First-principles data

Calculations on Cs2SeI4 (I4/mmm) (+2.4% biaxial strain in the (001) plane) with DD-RSH-CAM yield a computed smallest direct gap of 3.747 eV.
Calculations on CsBaN3O6 (R3) (on the lattice of CsCaN3O6) with PBEsol+D3(BJ) yield a computed smallest direct gap of 2.041 eV.
Calculations on Ba2SnI6 (C2/m) (same cell size and shape as Sr2SnI6) with DD-r2SCANH yield a computed smallest direct gap of 3.863 eV.
Calculations on Mg2AgInS4 (Cm) with SCAN0 yield a computed smallest direct gap of 2.618 eV.
With r2SCAN+D3(BJ), we obtain for ordered HgGaSe1.5Te0.5 (R3m) a computed smallest direct gap of 0.252 eV.
With hybrid DFT (HSE06), we obtain for Pb3Zn2Te5 (I-4m2) a computed smallest direct gap of 1.139 eV.
Calculations on Ag2ScBO4 (I-4) with WC yield a computed smallest direct gap of 1.403 eV.
With hybrid DFT (HSE06), we obtain for NaLiAg2HfS4 (P-42m) ((001) plane strained biaxially by -1%) a computed smallest direct gap of 3.685 eV.
Calculations on LaTiTaO6 (P-31c) ((0001)-plane biaxial strain: +1%, cell clamped out of plane) with optB88-vdW yield a computed smallest direct gap of 3.487 eV.
With hybrid DFT (HSE06), we obtain for NbCoSi (F-43m) (+4.5% strain along [111], no Poisson relaxation) a computed smallest direct gap of 1.732 eV.
Calculations on LiCa2AgBr6 (R3) with GLLB-SC yield a computed smallest direct gap of 5.711 eV.
With hybrid DFT (HSE06), we obtain for ordered ZnGe0.5Si0.5N2 (I-4) ((001) plane strained biaxially by -3%) a computed smallest direct gap of 4.283 eV.
With DFT (r2SCAN), we obtain for BaAg2S2 (I4/mmm) a computed smallest direct gap of 1.487 eV.
Calculations on scheelite-type BaMoO4 (I41/a) with DD-r2SCANH yield a computed smallest direct gap of 7.044 eV. Experiment gives it an optical gap of 4.5 eV (scheelite, powder, ball-milled 5 h at 500 rpm, crystallite size 24 nm, UV-Vis absorption).
With hybrid DFT (HSE06), we obtain for InGaAl2P4 (I-4) a computed smallest direct gap of 2.347 eV.
With HSE06+D3, we obtain for 2H-WS2 (P63/mmc) (strained +3.38% in shear between [11-20] and [0001]) a computed smallest direct gap of 2.324 eV, an energy relative to the unstrained cell of 0.729 meV/atom and a shear stress of 0.371 GPa. Measurements on unstrained WS2 (P63/mmc) find a smallest direct gap of 1.97 eV (spectroscopic ellipsometry).
With RS-DDH, we obtain for ilmenite-type MgSnO3 (R-3) a computed smallest direct gap of 5.797 eV.
With GLLB-SC, we obtain for Si2CGe (I-42d) ((001) plane strained biaxially by -2.25%) a computed smallest direct gap of 1.246 eV.
Calculations on YAlO3 (P3m1) with hybrid DFT (HSE06) yield a computed smallest direct gap of 4.630 eV.
Calculations on defect chalcopyrite CdIn2Te4 (under an applied pressure of 3 GPa) with DD-r2SCANH yield a computed smallest direct gap of 1.881 eV. In the lab, CdIn2Te4 (I-4) at ambient pressure shows a smallest direct gap of 1.25 eV (293 K, unpolarized, optical absorption).
With hybrid DFT (HSE06), we obtain for GaAlB2Sb4 (Pmm2) a computed smallest direct gap of 0.528 eV.
With hybrid DFT (HSE06), we obtain for LiZnPS4 (I-4) a computed smallest direct gap of 4.349 eV.
With rSCAN, we obtain for SnGeSi (C2/m) ((100) plane strained biaxially by -0.8%) a computed smallest direct gap of 0.544 eV.
With DFT (r2SCAN), we obtain for Sc2AlN3 (C2/m) (strained +0.75% in shear between [010] and [100]) a computed smallest direct gap of 1.710 eV.